First-principles data

rhombohedral CdCN$_2$ [R$\bar{3}$m, No. 166], [11$\bar{2}$0]–[1$\bar{1}$00] shear strain: +3.6% | DFT-r2SCAN | mean distance to the nearest neighbour 1.509 Å | shortest distance from N to its first shell of neighbours 1.228 Å | longest distance from N to its first shell of neighbours 1.228 Å
monoclinic BaSr$_3$AsSe$_2$I [Pm, No. 6] | B3LYP | shear modulus (Hill average) 20.70 GPa | Young's modulus (Hill average) 51.35 GPa | highest zone-centre vibration of the computed cell 152.8 cm⁻¹ | energy of mixing from Ba4AsSe2I and Sr4AsSe2I in the P2/m structure 8.290 meV/atom | Poisson's ratio (Hill average) 0.240 | longitudinal speed of sound in a polycrystal 3.716 km/s
HfTa3Si2 [Fmm2] | r²SCAN+SOC | volume 16.5 Å³/atom
cubic ZrTaNb$_2$ [Fm$\bar{3}$m, No. 225] | MACE-MPA-0 (machine-learned potential) | bulk modulus 121 GPa
WC2 [R-3m], on the lattice of WB2 | MACE-MPA-0 (machine-learned potential) | lowest optical phonon at the zone centre (negative if imaginary) -168.6 cm⁻¹
orthorhombic Na$_2$LiTlI$_4$ [Cmmm, No. 65] | DFT-PBEsol | mean electron effective mass 0.37 m_e
K2CdBr3Cl [Cm] | DFT-r2SCAN (remark: doubtful) | hole mass (harmonic mean over directions) 1.351 m_e
monoclinic Ca$_2$Sn$_3$O$_8$ [C2/m, No. 12], +2% strain applied along the [010] axis | DFT-PBEsol | energy relative to the unstrained cell 2.823 meV/atom | uniaxial stress, positive in tension 3.249 GPa
tetragonal Ba$_2$HfS$_2$Te$_2$ [I4/mmm, No. 139] | PET-OMat-S (machine-learned potential) (remark: without LO-TO splitting) | highest zone-center phonon frequency 291 cm-1
rhombohedral Fr$_4$ZnAs$_2$ [R$\bar{3}$m, No. 166] | HISS+SOC | calculated smallest direct gap 1.149 eV
CuAu-ordered CuInS$_2$, biaxial ε$_∥$ = -1%, (001) plane | DFT-PBEsol | calculated band gap 0.00 eV; vs observed: unstrained CuInS2 (chalcopyrite, I-42d): band gap 1.6 eV (single crystal, optical absorption)
K2AuCuSe2 [C2/m] | DFT-r2SCAN | mean electron effective mass 0.42 m_e
rhombohedral CuNO$_3$ [R$\bar{3}$c, No. 167] | HSEsol | elastic constant C13 44.35 GPa | elastic constant C33 74.52 GPa | elastic constant C44 9.56 GPa | Poisson's ratio (Hill average) 0.404 | longitudinal speed of sound in a polycrystal 4.459 km/s | transverse speed of sound in a polycrystal 1.787 km/s
trigonal Zn$_2$Hg$_4$Se$_5$Te [P3m1, No. 156] | Stillinger-Weber (force field) | volume 27.0 Å³/atom
NOF [P212121], at 4.5 GPa | rVV10 (remark: doubtful: the cells may differ in a second way, such as a distortion that only some of them made, so their differences needn't come from the stated change) | lowest optical phonon at the zone centre (negative if imaginary) 56.88 cm⁻¹
Li2HgSiSe2Te2 [Fmm2] | DFT-HSE06 | volume 27.2 Å³/atom
tetragonal VIr$_2$Rh [P4/mmm, No. 123] | DFT-PBEsol (remark: without LO-TO splitting) | highest zone-center phonon frequency 225 cm-1
LaIrAl3 [I4mm] | DFT-HSE06 | bulk modulus 94 GPa
tetragonal Fe$_2$SnSi$_3$ [I4mm, No. 107] | PET-OMat-S (machine-learned potential) | shear modulus (Hill average) 77.74 GPa | Young's modulus (Hill average) 195.9 GPa | highest zone-centre vibration of the computed cell 454.4 cm⁻¹ | energy of mixing from FeSi2 and FeSn2 in the P4/mmm structure 106.7 meV/atom | Poisson's ratio (Hill average) 0.260 | longitudinal speed of sound in a polycrystal 6.254 km/s
RbKAuP [Ama2] | r²SCAN+D3(BJ) | calculated band gap 1.18 eV
orthorhombic K$_2$TiO$_3$ [Imm2, No. 44] | DFT-PBEsol | lowest optical phonon at the zone centre (negative if imaginary) 117.1 cm⁻¹ | mean electronic relative permittivity 3.456 | mean lattice thermal conductivity at 300 K 4.063 W/(m K) | mean lattice thermal conductivity at 300 K with a single isotope of each element 4.075 W/(m K) | long-wavelength refractive index (mean over directions) 1.859
monoclinic Mg$_2$Cd$_2$Zn$_2$Te$_5$Se [C2, No. 5] | DFT-r2SCAN | volume 31.2 Å³/atom
In2AsN [P4/mmm], at 6 GPa | TASK | density of states within about 0.2 eV of the Fermi level 0.334 states/eV per atom | mean Fermi velocity 5.257 10⁵ m/s
MgScCoNi3 [R3m] | vdW-DF2 (remark: doubtful: it includes the strain energy of another functional's geometry) | energy of mixing from MgScNi4 and MgScCo4 in the F-43m structure 24.67 meV/atom